C20H12N4S4 (C2/c, #15); LDA; theoretical smallest valence-to-conduction band gap at the same k-point: 1.218 eV
1T-PtS2 (P-3m1, #164), sheared by +2.25% between the [11-20] and [0001] axes; DD-r²SCANH; theoretical smallest valence-to-conduction band gap at the same k-point: 1.391 eV
BaTiS4 (C2/c, #15); PBEsol0; theoretical smallest valence-to-conduction band gap at the same k-point: 3.200 eV
NOCl (Pnma, #62); r²SCANh; theoretical smallest valence-to-conduction band gap at the same k-point: 2.814 eV
Cs3Rb2AuSbAs (R3m, #160); MS0; theoretical smallest valence-to-conduction band gap at the same k-point: 1.669 eV
AuCuBr6 (R-3, #148); r²SCAN0 (remark: doubtful); theoretical smallest valence-to-conduction band gap at the same k-point: 1.078 eV
ordered La2Si0.5Ge0.5Br2 (P2/m, #10); B1WC; theoretical smallest valence-to-conduction band gap at the same k-point: 0.965 eV
ordered NaBr0.5I0.5 (Imma, #74); HSE; theoretical smallest valence-to-conduction band gap at the same k-point: 4.526 eV
Sr2AlNbO6 (P4/mmm, #123); HSE12; theoretical smallest valence-to-conduction band gap at the same k-point: 2.922 eV
monoclinic Cu2SiS3 (Cc), +3% biaxial strain in the (001) plane, other dimensions held; HSE; theoretical smallest valence-to-conduction band gap at the same k-point: 2.356 eV; hole effective mass (harmonic mean over directions): 0.925 m_0; energy relative to the unstrained structure: 16.58 meV per atom; average in-plane stress (σxx + σyy)/2 (tensile > 0): 4.482 GPa; vs experiment: unstrained Cu2SiS3 (Cc): band gap = 2.56 eV (powder)
hexagonal diamond Si; GGA-PBEsol; theoretical smallest valence-to-conduction band gap at the same k-point: 0.963 eV; vs experiment: Si (diamond, Fd-3m): smallest direct gap = 3.35 eV (0 K, at zone centre)
ordered Mg0.75Cd0.25S (P-43m, #215); HSE; theoretical smallest valence-to-conduction band gap at the same k-point: 3.796 eV; median energy of optical transitions: 7.859 eV
Hf2Sn3S4Se6 (P3m1, #156), biaxial ε∥ = +1.5%, (0001) plane; HSE06+D3(BJ); theoretical smallest valence-to-conduction band gap at the same k-point: 1.826 eV
wolframite-type MgWO4, biaxial ε∥ = -0.5%, (001) plane; M06-SX; theoretical smallest valence-to-conduction band gap at the same k-point: 5.688 eV; vs experiment: unstrained MgWO4 (wolframite, P2/c): band gap = 4.06 eV (direct, optical absorption)
CaZrSiGeO7 (P1, #1), biaxial ε∥ = -0.8%, (001) plane; HSEsol; theoretical smallest valence-to-conduction band gap at the same k-point: 6.406 eV
Ba2LaTaO6 (C2/m, #12), uniaxial strain ∥ [100]: -1%; HSE; theoretical smallest valence-to-conduction band gap at the same k-point: 5.199 eV
Li2ZnBr2I2 (P1, #1), uniaxial strain ∥ [010]: +2%; r²SCAN; theoretical smallest valence-to-conduction band gap at the same k-point: 4.020 eV
h-BN, uniaxial strain ∥ [1-100]: -2.4%; GW (G0W0@PBE); theoretical smallest valence-to-conduction band gap at the same k-point: 5.186 eV; vs experiment: BN (hexagonal (h-BN), P63/mmc): smallest direct gap = 6.45 eV (film, doped, 300 K, photocurrent excitation spectroscopy)
AgHgS (Ima2); HSE06+D3(BJ); theoretical smallest valence-to-conduction band gap at the same k-point: 1.736 eV; median energy of optical transitions: 4.220 eV
ZrS2 (P63mc, #186), biaxial ε∥ = -0.5%, (0001) plane; rev-vdW-DF2; theoretical smallest valence-to-conduction band gap at the same k-point: 1.509 eV
Ag3Zn6Ga2BO12 (I222, #23); HSEsol; theoretical smallest valence-to-conduction band gap at the same k-point: 1.560 eV
C9H8BrNTe (P-1, #2); TASK; theoretical smallest valence-to-conduction band gap at the same k-point: 1.339 eV
Na3VTe4 (R3m, #160); GGA-PBEsol (remark: doubtful: the gap is so narrow that the bands may be crossed or inverted); theoretical smallest valence-to-conduction band gap at the same k-point: 0.036 eV
anti-ReO3 Cu3N; HSE; theoretical smallest valence-to-conduction band gap at the same k-point: 1.690 eV; shear modulus (VRH average): 41.67 GPa; E_VRH: 111.8 GPa; elastic stiffness constant C11: 242.1 GPa; elastic stiffness constant C12: 54.43 GPa; elastic stiffness constant C44: 22.49 GPa; vs experiment: Cu3N (Pm-3m): smallest direct gap = 1.9 eV (direct Tauc gap, N-rich film sputtered in N2+Ar at 5.0 Pa, surface oxidised, transmission)
In4Ga2AlAs7 (C2, #5); HSE12s; theoretical smallest valence-to-conduction band gap at the same k-point: 1.032 eV
WSeTe, sheet; WC; theoretical smallest valence-to-conduction band gap at the same k-point: 1.439 eV
Pb3Mg3SSe5 (P3m1, #156); TPSS; theoretical smallest valence-to-conduction band gap at the same k-point: 0.972 eV
SO2Cl2 (Fdd2), at 1 GPa; ωB97X; theoretical smallest valence-to-conduction band gap at the same k-point: 11.20 eV
CSe2 (P42/mnm, #136); LAK; theoretical smallest valence-to-conduction band gap at the same k-point: 2.643 eV
rocksaline MgWN2, biaxial ε∥ = -1%, (0001) plane; MN12-SX; theoretical smallest valence-to-conduction band gap at the same k-point: 2.630 eV
CBrN (Pmmn, #59); HSE06+D3(BJ); theoretical smallest valence-to-conduction band gap at the same k-point: 6.174 eV
Ba2CdS3 (Pnma, #62); GW (G0W0@r²SCAN); theoretical smallest valence-to-conduction band gap at the same k-point: 3.266 eV